## Hf8VMo (space group P21/m), 2/2 superlattice
MACE-MPA-0 (machine-learned potential) results
bulk modulus: 113 GPa

## MnWP2 (space group P63/mmc)
r2SCAN results
density of states within about 0.4 eV of the Fermi level: 0.411 states/eV per atom
spin polarisation near the Fermi level: -32.40 %
largest spin moment on one atom: 2.543 μB

## Cu3Au-type PtCu3
r2SCAN results
energy of formation: -0.16 eV per atom
observed: formation enthalpy = -43.2 kJ/mol

## Pd2NiPtSi2 (space group P21/m), 4/4 superlattice
HSE06 results
remark: doubtful: the k-mesh, or the interpolation on it, may be too coarse
density of states within about 0.4 eV of the Fermi level: 0.154 states/eV per atom